DFT results

AlGaInSb3 (P3m1, #156)
functional: PET-OMAD-S+D3(BJ) (machine-learned potential)
V/N: 29.6 Å3/atom

Be6TeSe5 (Cm, #8)
functional: DFT (LDA)
V/N: 17.3 Å3/atom

Cd3F2Br2Cl2 (Fmmm)
functional: PET-MAD-S 1.6 (machine-learned potential)
V/N: 28.5 Å3/atom

Al3ScO6 (R3, #146)
functional: DFT-PBEsol
V/N: 9.2 Å3/atom

gold
functional: WC
V/N: 17.4 Å3/atom
experiment: volume 16.88 Å³/atom (293 K, diffraction)

Mg2Cd2SSeTe2 (Pmm2)
functional: DFT-PBEsol
V/N: 29.3 Å3/atom

GaAlSb2 (R3m)
functional: MACE-MPA-0+D3(BJ) (machine-learned potential)
V/N: 28.8 Å3/atom

ordered In0.5Ga0.5Se0.5Te0.5 (P3m1, #156)
functional: SevenNet-0+D3(BJ) (machine-learned potential)
V/N: 29.6 Å3/atom

MgAl (R-3m)
functional: MACE-MPA-0 (machine-learned potential)
V/N: 19.6 Å3/atom

wurtzite cadmium sulfide
functional: Stillinger-Weber (force field)
V/N: 24.8 Å3/atom
experiment: volume 25.12 Å³/atom (diffraction)

ordered Zr0.5Hf0.5N (P4/mmm, #123)
functional: DFT-PBEsol
V/N: 11.6 Å3/atom

Ga3Al3AsP5 (Cm, #8)
functional: GFN1-xTB (tight binding)
V/N: 22.0 Å3/atom

AuLi2P (P6_3/mmc, #194)
functional: DFT-PBE
V/N: 15.5 Å3/atom

ordered NaTa0.5Nb0.5O3 (R3, #146)
functional: DFT-PBEsol
V/N: 11.9 Å3/atom

Pt3S2Se4 (C2/m, #12)
functional: PBE+D3(BJ)
V/N: 19.0 Å3/atom

yttrium monoselenide (Immm, #71)
functional: PET-MAD-S 1.6 (machine-learned potential)
V/N: 23.9 Å3/atom
experiment: YSe (Fm-3m): volume 23.76 Å³/atom (diffraction)

zirconium silicon sulfide (P4/nmm, #129)
functional: RPBE
V/N: 17.5 Å3/atom
experiment: volume 16.86 Å³/atom (diffraction)

SnAl3Li4Sr4 (P3m1, #156)
functional: SevenNet-l3i5 (machine-learned potential)
V/N: 28.3 Å3/atom

hexagonal germanium dioxide
functional: DFT-PBE
V/N: 14.4 Å3/atom
experiment: volume 13.53 Å³/atom (diffraction)

PtCoTi2Si2 (P2_1/m, #11)
functional: DFT-PBEsol
V/N: 13.6 Å3/atom

CoRh2Al3 (P-3m1)
functional: SevenNet-0 (machine-learned potential)
V/N: 13.0 Å3/atom

SnGe2SiO8 (Pmmm)
functional: SevenNet-l3i5 (machine-learned potential)
V/N: 10.0 Å3/atom

ordered Ga0.75Al0.25P (Amm2, #38)
functional: PET-OMAD-S (machine-learned potential)
V/N: 20.2 Å3/atom

Al7InP3As2Sb3 (Pm)
functional: PET-OMAD-S (machine-learned potential)
V/N: 24.6 Å3/atom